Computed values

## ordered SnS<sub>1.5</sub>Se<sub>0.5</sub> (P3m1, No. 156)
optB88-vdW results
remark: doubtful
hole mass (harmonic mean over directions): 1.492 m_e

## AlSb (F-43m), -4.5% biaxial strain in the (001) plane, other dimensions held
r²SCAN+rVV10 results
hole mass (harmonic mean over directions): 0.219 m_e
energy relative to the unstrained cell: 52.98 meV/atom
mean in-plane stress, positive in tension: -7.086 GPa
measured: unstrained AlSb (F-43m): hole mass = 0.4 m_e (mean value)

## Al<sub>2</sub>GaB<sub>2</sub>N<sub>5</sub> (R3m, No. 160)
revPBE results
hole mass (harmonic mean over directions): 0.692 m_e

## ordered Mg<sub>0.2</sub>Zn<sub>0.8</sub>O (R3m, No. 160), under an applied pressure of 10 GPa
PBEsol results
hole mass (harmonic mean over directions): 0.587 m_e

## LiO<sub>3</sub>Cl (P2<sub>1</sub>/m, No. 11)
TPSS results
remark: doubtful
hole mass (harmonic mean over directions): 2.896 m_e

## AuKTe<sub>5</sub> (Ibam, No. 72)
PBEsol results
hole mass (harmonic mean over directions): 0.358 m_e

## Ruddlesden-Popper ZrSr<sub>2</sub>O<sub>4</sub> (I4/mmm, No. 139), ε_[001] = -0.8%, uniaxial
WC results
hole mass (harmonic mean over directions): 1.450 m_e
energy relative to the unstrained cell: 0.674 meV/atom
uniaxial stress, positive in tension: -1.746 GPa

## NbTaNa<sub>2</sub>O<sub>6</sub> (R3, No. 146)
PBE results
remark: doubtful
hole mass (harmonic mean over directions): 3.394 m_e

## GaB5As6 (Pmm2)
rSCAN results
hole mass (harmonic mean over directions): 0.273 m_e

## ordered InSe<sub>0.25</sub>S<sub>0.75</sub> (Pm, No. 6)
PBE results
remark: doubtful: it relaxed to a cell whose proportions differ from the given one's by over 8%
hole mass (harmonic mean over directions): 0.668 m_e

## scandium niobate (P2<sub>1</sub>/c, No. 14)
vdW-DF results
hole mass (harmonic mean over directions): 1.005 m_e

## NbTaO<sub>5</sub> (Pm, No. 6), ε_[001] = -1%, uniaxial
LDA results
hole mass (harmonic mean over directions): 1.910 m_e
energy relative to the unstrained cell: 0.406 meV/atom
uniaxial stress, positive in tension: -0.503 GPa

## ordered Sn<sub>0.1</sub>Si<sub>0.4</sub>Ge<sub>0.5</sub> (I-4, No. 82), ε_[001] = +1%, uniaxial
GFN1-xTB (tight binding) results
hole mass (harmonic mean over directions): 0.166 m_e
energy relative to the unstrained cell: 0.540 meV/atom
uniaxial stress, positive in tension: 0.727 GPa

## PtRb<sub>2</sub>C<sub>2</sub> (P-3m1, No. 164), cell parameters taken from K<sub>2</sub>PtC<sub>2</sub>
LDA results
hole mass (harmonic mean over directions): 0.321 m_e

## YTaIBr7 (P1)
r²SCAN+rVV10 results
remark: doubtful
hole mass (harmonic mean over directions): 1.329 m_e

## hafnium disulfide, ultrathin sheet
revPBE results
hole mass (harmonic mean over directions): 0.239 m_e

## Na<sub>6</sub>AsPO<sub>8</sub> (P23, No. 195), under an applied pressure of 2.5 GPa
PBEsol results
remark: doubtful
hole mass (harmonic mean over directions): 4.375 m_e

## AlTlMg<sub>2</sub>Cl<sub>8</sub> (Cmmm, No. 65), under an applied pressure of 2 GPa
PBE+D3 results
remark: doubtful
hole mass (harmonic mean over directions): 0.595 m_e

## orthorhombic tridymite (silica) (C222<sub>1</sub>, No. 20), ε_[010] = +3%, uniaxial
PBEsol results
remark: doubtful
hole mass (harmonic mean over directions): 3.025 m_e

## MgCdSSe (P3m1, No. 156), +1% biaxial strain parallel to (11-20)
rSCAN results
hole mass (harmonic mean over directions): 0.475 m_e

## cubic perovskite magnesium zirconate
PBE results
remark: doubtful
hole mass (harmonic mean over directions): 1.624 m_e

## Sn<sub>2</sub>ZrGeO<sub>8</sub> (Cmm2, No. 35)
r²SCAN results
hole mass (harmonic mean over directions): 1.635 m_e

## ordered MoSe<sub>1.75</sub>Te<sub>0.25</sub> (Pm, No. 6), +1.5% biaxial strain parallel to (001)
r²SCAN+rVV10 results
hole mass (harmonic mean over directions): 0.828 m_e

## ilmenite-type manganese metagermanate, under an applied pressure of 10 GPa
r²SCAN results
hole mass (harmonic mean over directions): 2.571 m_e
largest spin moment on one atom: 4.484 μB
measured: MnGeO3 (R-3): ordered moment = 4.6 μB (for Mn, at 4.2 K, by neutron diffraction, on a powder)